Calculated properties

MEAM (force field) predicts that FeCr<sub>4</sub> (No. 12) has a bulk modulus of 190 GPa.
DFT (PBEsol) gives A15 trimolybdenum silicide a bulk modulus of 268 GPa.
r2SCAN meta-GGA predicts that Cu<sub>2</sub>Ni<sub>3</sub>Ru (No. 156) (remark: doubtful) has a bulk modulus of 209 GPa.
DFT (PBEsol) gives SnAuNiSb (No. 156) a bulk modulus of 109 GPa.
DFT (PBEsol) gives Sn<sub>4</sub>AuNi (No. 123) a bulk modulus of 86 GPa.
MACE-MPA-0 (machine-learned potential) predicts that Ca4Ag2ZnGa (R-3m) has a bulk modulus of 33 GPa.
DFT (PBEsol) predicts that InPd4Sb3 (Imm2) has a bulk modulus of 122 GPa.
DFT (PBEsol) predicts that B2 iron monosilicide has a bulk modulus of 258 GPa. When it is measured, the bulk modulus is 225 GPa (powder, experimental equation of state to 67 GPa).
DFT (PBEsol) gives Pb<sub>2</sub>CN<sub>2</sub>Cl<sub>2</sub> (No. 12) a bulk modulus of 42 GPa.
DFT (PBEsol) gives Pt<sub>3</sub>CoFe<sub>2</sub> (No. 10) a bulk modulus of 235 GPa.
PET-OMAD-S (machine-learned potential) predicts that SnCuAg (No. 139) has a bulk modulus of 88 GPa.
rVV10 gives In5GaSe3S3 (Cm) a bulk modulus of 29 GPa.
PET-MAD-S 1.6 (machine-learned potential) predicts that V<sub>4</sub>N<sub>5</sub> (No. 87) has a bulk modulus of 270 GPa.
MACE-MPA-0 (machine-learned potential) predicts that InAl<sub>5</sub>N<sub>5</sub>As (No. 8) has a bulk modulus of 154 GPa.
r2SCAN meta-GGA gives Ru<sub>2</sub>ZrSiGe (No. 107) a bulk modulus of 191 GPa.
r2SCAN meta-GGA predicts that HgAsP (No. 160) has a bulk modulus of 24 GPa.
DFT (PBEsol) predicts that Ga<sub>3</sub>Sr<sub>2</sub> (No. 43) has a bulk modulus of 40 GPa.
SevenNet-l3i5+D3(BJ) (machine-learned potential) gives Ca<sub>2</sub>H<sub>3</sub>F (No. 26) a bulk modulus of 55 GPa.
r2SCAN meta-GGA gives Sc3RuGa2Zn3 (P-62m) a bulk modulus of 96 GPa.
MACE-MPA-0 (machine-learned potential) predicts that SnGaAu<sub>3</sub> (No. 11) has a bulk modulus of 66 GPa.
PET-OMat-S (machine-learned potential) gives ordered HgS<sub>0.25</sub>Te<sub>0.75</sub> (No. 115) a bulk modulus of 35 GPa.
rVV10 gives CrMnSe4 (P2/m) a bulk modulus of 46 GPa.
MACE-MPA-0 (machine-learned potential) gives MoW<sub>2</sub>Ta (No. 44) a bulk modulus of 329 GPa.
SevenNet-0 (machine-learned potential) gives WCo2Ni (I4/mmm) a bulk modulus of 240 GPa.
PET-OMAD-S (machine-learned potential) predicts that Al<sub>4</sub>Mo<sub>2</sub>Nb<sub>3</sub>Ti (No. 1) has a bulk modulus of 148 GPa.
DFT (PBEsol) gives Zn<sub>3</sub>Cu<sub>2</sub>Ta (No. 123) a bulk modulus of 151 GPa.
PET-OMAD-S (machine-learned potential) gives GaZn<sub>3</sub>Mo<sub>2</sub>Ta<sub>4</sub> (No. 38) a bulk modulus of 199 GPa.
HSE06 hybrid DFT predicts that ordered Zr<sub>0.25</sub>Ti<sub>0.75</sub>NiGe (No. 215) has a bulk modulus of 160 GPa.
EAM (force field) gives ordered Zr<sub>0.5</sub>Ti<sub>0.5</sub>Ta<sub>6</sub>W (No. 202) a bulk modulus of 162 GPa.
DFT (PBEsol) predicts that NbMnZn<sub>2</sub>O<sub>6</sub> (No. 1) has a bulk modulus of 164 GPa.
r2SCAN meta-GGA gives cubic potassium tantalate a bulk modulus of 210 GPa. Measurements on it find a bulk modulus of 235 GPa (cubic perovskite, adiabatic).
rVV10 predicts that SnGaTe (No. 166) has a bulk modulus of 28 GPa.